ordered Cd₀.₅Zn₀.₅Te (P4̄m2, tetragonal) by r2SCAN → formation energy -0.6 eV/atom
rhombohedral SbI₃ by rev-vdW-DF2 → formation energy -0.3 eV/atom; vs experiment: formation enthalpy -0.2601 eV/atom (298 K)
vacancy-ordered double perovskite Cs₂WCl₆ by r²SCAN+U → formation energy -1.7 eV/atom; vs experiment: formation enthalpy -1446 kJ/mol (298 K, combustion calorimetry)
GdTe (Fm3̄m, cubic) by PBE → formation energy -1.4 eV/atom
Ti3Ni2Be7 (R-3m) by r2SCAN → formation energy -0.3 eV/atom
Ag₂Hf(BO₃)₂ (C2/m, monoclinic) by r²SCAN+rVV10 → formation energy -2.2 eV/atom
LiAuO₂ (C2/m, monoclinic) by r²SCAN+rVV10 → formation energy -1.0 eV/atom
AgTcCl6 (Pc) by r²SCAN+rVV10 → formation energy -0.9 eV/atom
Li₂CuP (F4̄3m, cubic) by r2SCAN → formation energy -0.6 eV/atom
Cr₂Nb₄O₁₃ (C2/m, monoclinic) by r²SCAN+U → formation energy -2.8 eV/atom
La₂InSn₂ (Immm, orthorhombic) by r2SCAN → formation energy -0.8 eV/atom
HfNi₂CdSb₂ (R3m, rhombohedral) by PBEsol → formation energy -0.4 eV/atom